We ran GW (G0W0 from PBE) on InScN2 (P3m1) (on the lattice of InAlN2) and found that its calculated bandgap is 2.70 eV. When trigonal Al$_2$BeC$_2$ (P$\bar{3}$m1) is calculated with PBEsol, the calculated bandgap is 0.95 eV. We ran r2SCAN on wurtzite gallium mononitride and found that its calculated bandgap is 2.30 eV. Experimentally, it has a band gap of 3.4 eV (wurtzite, at Γ). We ran GW (G0W0 from PBE) on tetragonal Li$_2$CN$_2$ (dilithium cyanamide) (I4/mmm) (at 9 GPa) and found that its calculated bandgap is 5.98 eV. When ScAlN2 (P-4m2) (-0.8% biaxial strain in the (001) plane) is calculated with GW (G0W0 from PBE), the calculated bandgap is 3.19 eV. When tetragonal germanium(IV) oxide is calculated with HSE06@PBE, the calculated bandgap is 3.42 eV. In experiments on it, the band gap is 4.68 eV (rutile). We ran PBE on cubic Ag$_2$Na (Fd$\bar{3}$m) (+1.5% biaxial strain in the (001) plane, other dimensions held) and found that its calculated bandgap is 0.00 eV. In experiments on unstrained Ag2Na (Fd-3m), the band gap is 0 eV (a metal, no gap). When B3 zinc monoxide (+4.5% biaxial strain in the (111) plane) is calculated with PBE+D3, the calculated bandgap is 0.43 eV. In experiments on unstrained ZnO (zinc blende, F-43m), the band gap is 3.27 eV. We ran HSE06@PBE on NaCl-type sodium bromide (+3% biaxial strain in the (111) plane) and found that its calculated bandgap is 5.05 eV. When unstrained NaBr (Fm-3m) is measured, the band gap is 7.1 eV. When AgCuSn2 (P-3m1) is calculated with revPBE, the calculated bandgap is 0.00 eV. When antifluorite dilithium telluride (-1.2% uniaxial strain along [111]) is calculated with HSE06, the calculated bandgap is 3.69 eV. When half-Heusler NiHfSi (at 8 GPa) is calculated with PBE, the calculated bandgap is 0.73 eV.